| Crystal | Space group | System | measured | Functional | Remark | Result |
|---|---|---|---|---|---|---|
| LaSe | - | (110) film, about 8 Å thick, with Pb for the outermost La | - | PBEsol | - | density of states within about 0.2 eV of the Fermi level 0.572 states/eV per atom |
| AlInP2 | P-4m2 | - | Al0.5In0.5P (alloy, F-43m): smallest direct gap = 2.69 eV (film, 5 K) | PBEsol | - | theoretical band gap 1.50 eV |
| ilmenite-type ZnSnO3 | R-3 | - | - | MACE-MPA-0 (machine-learned potential) | - | shear modulus (Hill average) 38.26 GPa; Young's modulus (Hill average) 105.8 GPa; elastic constant C11 265.6 GPa; elastic constant C12 136.2 GPa; elastic constant C13 89.15 GPa; elastic constant C33 217.4 GPa |
| Ta3CN2 | #38 | (010) facet, 9.0 Å film | - | r2SCAN | - | density of states within about 0.2 eV of the Fermi level 0.461 states/eV per atom |
| MoW2Si6 | #21 | neutral hydrogen at an interstitial site, 36-atom cell, from the pure elements | - | r2SCAN | - | defect formation energy 2.37 eV |
| MoW2NbS8 | #156 | neutral molybdenum on the tungsten site (site 1 of 2), 36-atom cell, from the pure elements | - | PBE+rVV10L | doubtful: it includes the strain energy of another functional's geometry | defect formation energy -0.24 eV |
| ReNbSi | #189 | (10-10) facet, 17.8 Å film | - | r2SCAN | - | density of states within about 0.2 eV of the Fermi level 0.506 states/eV per atom |
| Nb2VSn | Ama2 | (010) surface, 7.3 Å film | - | PBE | - | density of states within about 0.2 eV of the Fermi level 1.143 states/eV per atom |